{"formula": "wolframite-type scandium orthotantalate", "case": "(110) surface plane, 11.0 Å thick film", "xc": "HSE03", "remark": "doubtful: it includes the strain energy of another functional's geometry", "surface energy σ [J/m²]": 1.5}
{"formula": "Cd2HgS2Se", "sg": "Imm2", "case": "(010) surface, 4.2 Å film", "xc": "r2SCAN", "calculated energy gap [eV]": 1.9}
{"formula": "IrInO4", "sg": "P2/c", "case": "neutral Ir vacancy, 24-atom cell", "xc": "rev-vdW-DF2", "mean density of states in a window of roughly ±0.4 eV centred on EF [states/eV per atom]": 0.671}
{"formula": "Ag3AsSe4", "sg": "Pmn21, No. 31", "case": "(100) surface plane, 8.0 Å thick film", "xc": "HSE06", "calculated smallest direct gap [eV]": 2.360}
{"formula": "triclinic La2W2O9", "xc": "HSE06", "unit cell dimension a [Å]": 7.018, "lattice constant b [Å]": 7.366, "unit-cell parameter c [Å]": 7.291, "expt.": "a = 7.249, b = 7.288, c = 7.043 Å (neutron powder diffraction, on the paper's own axes)"}
{"formula": "PdCuSn", "sg": "I4/mmm, No. 139", "case": "(001) surface plane, 13.5 Å thick film", "xc": "r2SCAN+SOC", "remark": "doubtful", "mean density of states in a window of roughly ±0.2 eV centred on EF [states/eV per atom]": 0.538}
{"formula": "BaAl2Sn2", "sg": "P4/nmm", "case": "(100) surface, 7.6 Å film", "xc": "rev-vdW-DF2", "workfunction [eV]": 3.8}
{"formula": "Zn2Al7", "sg": "P-31m, No. 162", "xc": "r2SCAN", "unit cell dimension a [Å]": 4.872, "unit-cell parameter c [Å]": 6.881}
{"formula": "SnGe5Se3Te3", "sg": "Cm, No. 8", "xc": "MACE-MPA-0 (machine-learned potential)", "E_form [eV per atom]": -0.2}
{"formula": "CdHg2C3N6", "sg": "C2/m", "xc": "PET-OMat-S (machine-learned potential)", "highest Γ-point phonon frequency of the simulation cell [cm-1]": 1968}
{"formula": "Al2AsSb", "sg": "R-3m, No. 166", "xc": "r2SCAN", "mean density of states in a window of roughly ±0.4 eV centred on EF [states/eV per atom]": 0.329}
{"formula": "Sr3MgY3S8", "sg": "R-3m, No. 166", "case": "neutral Vac_Y, 30-atom supercell, referenced to the pure elements", "xc": "r2SCAN+D3(BJ)-ATM", "remark": "doubtful: it includes the strain energy of another functional's geometry", "formation enthalpy [eV]": 5.8}
{"formula": "Sr2Rh5Ge4", "sg": "Fmmm, No. 69", "case": "Al_Ge, site fraction 1/12", "xc": "r2SCAN", "mean density of states in a window of roughly ±0.4 eV centred on EF [states/eV per atom]": 0.364}
{"formula": "YGaN2", "sg": "P3m1, No. 156", "xc": "r2SCAN", "remark": "doubtful", "hole eff. mass (directional harmonic avg.) [mₑ]": 1.649}
{"formula": "La2ZnPtO6", "sg": "R-3", "case": "(11-20) surface, 11.4 Å film", "xc": "WC", "remark": "doubtful: it includes the strain energy of another functional's geometry", "surface energy σ [J/m²]": 1.4}
{"formula": "Fe5AgPt3Ni", "sg": "Pmm2", "xc": "PET-OMat-S (machine-learned potential)", "bulk modulus K [GPa]": 120}
{"formula": "BaGa4", "sg": "I4/mmm, No. 139", "xc": "HSE06", "calculated energy gap [eV]": 0.0}
{"formula": "ScZr2Co", "sg": "Pnma, No. 62", "xc": "PBEsol", "min. optical phonon freq. at Γ (imag. as negative) [cm-1]": 72.12}
{"formula": "TiHf5C5N", "sg": "P2/m, No. 10", "case": "neutral H_i, 24-atom supercell, referenced to the pure elements", "xc": "r2SCAN", "formation enthalpy [eV]": 1.2}
{"formula": "Sc4C3", "sg": "I-43d, No. 220", "case": "As_C, site fraction 1/12", "xc": "MACE-MPA-0 (machine-learned potential)", "ΔE_sub [eV]": -1.0}
{"formula": "ZnO", "sg": "Pm-3n", "case": "N substituting for O, 1 in 12", "xc": "HSE06", "calculated gap between the highest occupied and lowest unoccupied levels [eV]": 1.526, "total spin moment per cell [μ_B]": 1, "highest spin moment of any atom [μ_B]": 0.417}
{"formula": "CaAl4", "sg": "I4/mmm", "case": "Sc substituting for Ca, 1 in 9", "xc": "r2SCAN", "ΔE_sub [eV]": 1.0}
{"formula": "MgCo6SbAs3", "sg": "P-6m2, No. 187", "case": "neutral Sb_Co (4-fold site), 33-atom supercell, referenced to the pure elements", "xc": "r2SCAN", "formation enthalpy [eV]": 3.5}
{"formula": "Mg4Sn3", "sg": "Immm, No. 71", "case": "(110) surface plane, 7.9 Å thick film", "xc": "HSE06", "remark": "doubtful", "mean density of states in a window of roughly ±0.2 eV centred on EF [states/eV per atom]": 0.423}